First-principles data

1. tungsten molybdenum oxide (WMoO6) (space group P4cc), (001) in-plane biaxial strain of -2.4%: DFT (PBEsol) atomic volume 13 Å³/atom
2. holmium cobalt zinc phosphide (HoCoZn2P3) (space group Amm2): DFT (PBE) ΔEf -0.6 eV atom⁻¹
3. TiW3Al2C2 (space group P3m1): DFT (PBE) N(E) within ~0.4 eV of EF 0.451 states/eV per atom
4. barium indium niobate (space group P4/mmm): SevenNet-l3i5 (machine-learned potential) VRH shear modulus G 73.23 GPa, Young's modulus (Voigt–Reuss–Hill average) 184.6 GPa, elastic tensor component C11 257.0 GPa, elastic tensor component C12 80.83 GPa, elastic tensor component C13 73.70 GPa, elastic tensor component C33 194.6 GPa
5. SnGe (space group F-43m): DFT (PBEsol) longitudinal wave speed cL in a polycrystal 4.103 km s⁻¹, transverse sound velocity vt of the polycrystalline aggregate 2.355 km s⁻¹, Debye characteristic temperature from elastic data 254.8 K
6. bismuth aluminum sulfide (BiAlS3) (space group R3c), at 0.5 GPa: SCAN theoretical bandgap 1.5 eV
7. gallium monosulfide (space group R-3m): PBEsol+D3(BJ) theoretical direct gap Eg,dir 1.412 eV [expt.: GaS (3-layer polytype, R-3m): band gap = 2.55 eV (film, room-temperature photoluminescence)]
8. rutile tin(IV) oxide (space group P42/mnm): r2SCAN+D3(BJ)-ATM VRH shear modulus G 98.60 GPa, Young's modulus (Voigt–Reuss–Hill average) 255.9 GPa, elastic tensor component C11 257.4 GPa, elastic tensor component C12 179.8 GPa, elastic tensor component C13 154.7 GPa [expt.: shear modulus = 101.67 GPa (rutile, 298 K, Hill average from single-crystal constants, ultrasonic pulse), Young's modulus = 263 GPa (298 K), C11 = 262 GPa (single crystal, ultrasonic pulse superposition), C12 = 177.2 GPa (cassiterite (rutile structure), 298 K), C13 = 155.5 GPa (cassiterite (rutile structure), 298 K)]